Simulation summary

## half-Heusler NbIrGe (F-43m), -3% uniaxial strain along [111]
rSCAN results
theoretical electronic band gap: 0.75 eV

## Ti2CoPb (F-43m)
WC results
mean density of states in a window of roughly ±0.2 eV centred on EF: 0.415 states/eV per atom
Fermi velocity averaged over the Fermi surface: 1.761 10⁵ m/s
spin polarization around the Fermi energy: 60.37 %
highest spin moment of any atom: 1.099 μ_B

## Hf3RuGa2 (P4/mmm, #123)
PBEsol results
average volume per atom: 17.4 Å3/atom

## ordered InP0.75Sb0.25 (I-42m, #121)
N12 results
theoretical minimum vertical band gap: 0.434 eV

## Bi3SbTe4Br4 (Cm, #8)
HSE06+D3(BJ) results
average volume per atom: 33.3 Å3/atom

## GaNbO4 (I-4, #82), at the lattice parameters of GaVO4
PBEsol results
average distance from each atom to its closest neighbor: 1.820 Å
mean distance between the niobium site and the 4 closest atoms: 1.835 Å

## BaCdGa3 (I-4m2, #119)
PBEsol results
mean density of states in a window of roughly ±0.2 eV centred on EF: 0.338 states/eV per atom
modulus of rigidity (Hill average): 30.73 GPa
polycrystalline Young's modulus (Hill): 76.86 GPa
C11: 81.09 GPa
C12: 27.37 GPa
C13: 40.93 GPa

## LuScB2O6 (R-3, #148)
PBEsol results
modulus of rigidity (Hill average): 72.73 GPa
polycrystalline Young's modulus (Hill): 190.1 GPa
Γ-point frequency of the computational cell's topmost phonon branch: 1224 1/cm
energy of mixing ΔE_mix (reference states: LuBO3 and ScBO3, both in space group R-3c): -2.017 meV/atom
Voigt-Reuss-Hill Poisson ratio ν_VRH: 0.307
aggregate compressional wave velocity VP: 7.021 km/s

## InB3N4 (Cm, #8)
r²SCAN+rVV10 results
theoretical minimum vertical band gap: 0.931 eV

## CdZn5Te6 (R3m, #160)
PBEsol results
average volume per atom: 28.9 Å3/atom

## BaTiO3 (Amm2, #38), +3.38% shear deformation between [100] and [001]
r²SCAN results
remark: without LO-TO splitting
top zone-centre optical mode: 559 1/cm
lab value: unstrained BaTiO3 (Amm2): highest zone-centre phonon 532 cm⁻¹ (Raman scattering)

## 1T-SnSe2, +2.25% strain along [1-100], no Poisson relaxation
QSGW results
theoretical electronic band gap: 1.48 eV
lab value: unstrained SnSe2 (P-3m1): band gap 1.23 eV (piezoreflectance and absorption)

## W2Si3C5 (P3m1, #156)
MACE-MPA-0 (machine-learned potential) results
average volume per atom: 11.4 Å3/atom

## HfAlSi (Fdd2, #43)
PBEsol results
formation enthalpy: -0.38 eV/atom

## HfZrSe2Te2 (C2/m)
HSE06+D3(BJ) results
formation enthalpy: -1.26 eV/atom

## Li2SrSnTe2Se2 (Fmm2, #42)
PBEsol results
aggregate compressional wave velocity VP: 3.011 km/s
S-wave velocity of the polycrystalline material: 1.661 km/s
Debye temperature from elastic constants: 183.2 K